K3Sb (P6_3/mmc, no. 194)
functional: PET-MAD-S 1.6 (machine-learned potential)
lowest zone-centre optic mode frequency (negative when imaginary): 39.72 cm-1

2H-PbI2
functional: r²SCAN+rVV10
mean atomic volume: 42.6 A^3/atom
experiment: volume = 41.79 Å³/atom (diffraction)

AlP (P63/mmc)
functional: rev-vdW-DF2
remark: without LO-TO splitting
top zone-centre optical mode: 532 cm-1

ordered PbZr0.5Ti0.5O3 (Pmm2, no. 25)
functional: DFT (LDA)
mean atomic volume: 13.2 A^3/atom

HfTi5N6 (C2/m, no. 12)
functional: DFT (LDA)
mean atomic volume: 9.5 A^3/atom

Hf2ZrSiO8 (Cmmm)
functional: DFT (r2SCAN)
mean atomic volume: 11.3 A^3/atom

anti-CdCl2-type Cs2O, -2.25% biaxial strain in the (0001) plane, other dimensions held
functional: DFT-PBEsol
calculated bandgap energy: 1.10 eV
experiment: unstrained Cs2O (R-3m): band gap = 2.0 eV (approximate)

Sr2ZnWO6 (P2_1/c, no. 14), +1% biaxial strain in the (001) plane
functional: MACE-MPA-0 (machine-learned potential)
mean atomic volume: 13.2 A^3/atom
experiment: unstrained Sr2ZnWO6 (P21/c): volume = 12.52 Å³/atom (diffraction)

In2PBi (R3m), -0.8% uniaxial strain along [11-20]
functional: vdW-DF
mean density of states in a window of roughly ±0.2 eV centred on E_F: 0.202 states/eV per atom
mean Fermi speed: 3.408 10⁵ m/s
E_strain: 0.207 meV/atom
uniaxial stress (tension positive): -0.257 GPa

AgCuBr2 (P3m1, no. 156), +1.5% biaxial strain in the (0001) plane, other dimensions held
functional: optB88-vdW
electron effective mass: 0.18 m0

CaCr7O12 (Im-3)
functional: PBE+U
mean atomic volume: 10.4 A^3/atom

ordered W0.5Mo0.5N (P3m1, no. 156), -3% biaxial strain in the (0001) plane
functional: PET-OMat-S (machine-learned potential)
E_strain: 45.99 meV/atom
mean in-plane stress σ_∥ (positive = tensile): -25.23 GPa

ZnInAlS4 (I-4, no. 82)
functional: PET-MAD-S 1.6+D3(BJ) (machine-learned potential)
G_H: 25.82 GPa
VRH Young's modulus: 65.69 GPa
elastic constant C11: 67.06 GPa
elastic constant C12: 43.17 GPa
elastic constant C13: 35.09 GPa
elastic constant C33: 72.01 GPa

cadmoselite (CdSe), +1.5% biaxial strain in the (0001) plane
functional: SevenNet-0+D3(BJ) (machine-learned potential)
lowest zone-centre optic mode frequency (negative when imaginary): 33.74 cm-1

GeTiO4 (Cmmm, no. 65)
functional: rigid-ion Morse (force field)
bulk modulus: 253 GPa

Th2P2SeS (P21/m), at 3 GPa
functional: DFT (r2SCAN)
longest P bond length in the first coordination shell: 3.187 angstrom
volume change: -2.935 %

fluorite-type NiSi2, -1.6% biaxial strain in the (110) plane
functional: PET-OMAD-S (machine-learned potential)
mean atomic volume: 12.9 A^3/atom
experiment: unstrained NiSi2 (Fm-3m): volume = 13.17 Å³/atom (diffraction)

V2O5 (P-1, no. 2)
functional: PBE+D3(BJ)
remark: doubtful
direction-averaged hole mass m_h (harmonic mean): 3.073 m0

LaPd2Ge2 (I4/mmm, no. 139)
functional: DFT-PBE
mean atomic volume: 20.1 A^3/atom

NbWCo4 (P-6m2, no. 187)
functional: PET-OMat-S (machine-learned potential)
elastic constant C44: 76.70 GPa
ν_VRH: 0.301
longitudinal sound velocity v_l (polycrystalline): 5.493 km/s
aggregate shear-wave velocity V_S: 2.931 km/s
Debye temperature Θ_D from the average sound velocity: 421.6 K

MoSSe, nanosheet, +2.4% biaxial strain in its plane
functional: DFT-PBEsol
nearest-neighbor distance averaged over all atoms: 2.447 angstrom
z_max − z_min of the atomic positions: 3.377 angstrom
minimum first-shell coordination distance d_min of Mo: 2.402 angstrom
longest Mo bond length in the first coordination shell: 2.536 angstrom

La4PdCoO8 (C2/m, no. 12)
functional: hybrid DFT (HSE06)
magnetic moment per atom: 0.21 μ_B/atom

Gd2RuAg3 (P6_3/mmc, no. 194)
functional: PBE+U
mean atomic volume: 20.9 A^3/atom

In5AlP2As4 (Pm, no. 6)
functional: DFT-PBE
minimum first-shell coordination distance d_min of As: 2.487 angstrom
longest As bond length in the first coordination shell: 2.682 angstrom